First-principles data

Q: What does r2SCAN+rVV10 give for Bi4As3Te (No. 6)?
A: The density ρ is 8.43 g/cm^3, the energy relative to competing phases is 66 meV per atom, the cohesive energy (E_coh) is 2.74 eV per atom and the N(E_F) is 0.38 per eV per atom.

Task: estimate the HSE06 hybrid DFT result for Ge2As3P (No. 25).
Answer: calculated smallest direct gap 1.66 eV, density ρ 4.29 g/cm^3 and energy relative to competing phases 30 meV per atom

Q: What does r2SCANh give for Be2Si2AsP3 (No. 5)?
A: The electronic contribution to the dielectric constant is 8.53, the lowest optical phonon frequency at Γ is 171 1/cm and the max. Gamma-point phonon frequency (incl. LO/TO splitting) is 613 1/cm.

Q: What does r2SCAN+U give for Na2ZnTiO4 (No. 5) (no spin)?
A: The formation energy is -2.39 eV per atom.

Task: estimate the r2SCAN meta-GGA result for Sr2La2MgO4(O2)2 (No. 15).
Answer: density ρ 5.46 g/cm^3, energy relative to competing phases 71 meV per atom and cohesive energy (E_coh) 5.54 eV per atom

Task: estimate the PBEsol with the coupling to phonons result for BaAg3AlSi (No. 187).
Answer: Sommerfeld coefficient 13.34 mJ/(mol K²)

Task: estimate the r2SCAN meta-GGA result for CsInZrTe3 (No. 14).
Answer: average volume per atom 38.8 Å3/atom

Task: estimate the r2SCAN, from the Fermi surface result for Be5Si3 (No. 63).
Answer: directionally averaged Drude plasma energy 3.14 eV

Q: What does Boltzmann equation in r2SCAN give for Lu2CrO6 (No. 134) (temperature: 300)?
A: The r2SCAN BTE lattice thermal conductivity at room temperature, averaged over x, y and z is 4.16 W/m-K, the κ_lat along the lowest-conductivity axis (T = 300 K, r²SCAN) is 2.23 W/m-K, the κ_ph anisotropy (most conductive over least conductive direction) at room temperature in r2SCAN is 2.3, the mean relative phonon linewidth at room temperature (r2SCAN) is 3.3 % and the coherence fraction κ_C/(κ_P + κ_C) at room temperature from r2SCAN BTE calculations is 12.56 %.

Task: estimate the r2SCAN meta-GGA result for MgCdInAsSe2 (No. 160).
Answer: total magnetic moment per atom 0.00 μB/atom

Task: estimate the r2SCAN meta-GGA result for zinc-blende BeS (F-43m).
Answer: lattice thermal conductivity κ_a at room temperature from r2SCAN BTE calculations 149.82 W/m-K, BTE-calculated b-direction phonon thermal conductivity κ_ph at room temperature in r2SCAN 149.82 W/m-K, κ_ph ∥ c (300 K, BTE, r2SCAN) 149.82 W/m-K, cutoff MFP giving half of the total lattice thermal conductivity at room temperature by the BTE with the r2SCAN meta-GGA 153.5 nm, direction-averaged phonon thermal conductivity of the isotopically pure crystal at room temperature from the Boltzmann transport equation with r2SCAN 162.43 W/m-K and four-phonon scattering rate of heat-carrying phonons normalized to their total rate at room temperature (Boltzmann equation, r2SCAN functional) 5.1 %

Q: What does r2SCAN meta-GGA give for Co3PtH2 (No. 166)?
A: The maximum local magnetic moment is 1.74 Bohr magnetons, the saturation magnetization is 1.12 T, the Fermi-level spin polarization magnitude is 53 % and the energetic preference for ferromagnetism over the lowest-lying alternative ordering is 40 meV per magnetic atom.

Q: What does r2SCAN meta-GGA give for the (001) surface of LiAl3Si6 (Pmma)?
A: The surface energy σ is 0.83 J m-2.

Q: What does HSE06 hybrid DFT give for Ag2CdSiS4 (No. 121)?
A: The calculated band-gap energy is 2.10 eV.
Experimentally, Ag2CdSiS4 (Pmn21) has a band gap of 2.56 eV (powder, diffuse reflectance).

Task: estimate the isotropic Eliashberg theory in r2SCAN result for hcp Ru (P63/mmc).
Answer: r2SCAN-based isotropic Migdal–Eliashberg critical temperature corrected for spin-orbit interaction where applicable 1.4 K

Task: estimate the Slack's formula on r2SCAN's elastic constants result for wurtzite gallium(III) nitride.
Answer: Slack-model lattice thermal conductivity κ_L at room temperature 43.2 W/m-K
In experiments on it, the thermal conductivity is 210 W/(m K) (hexagonal).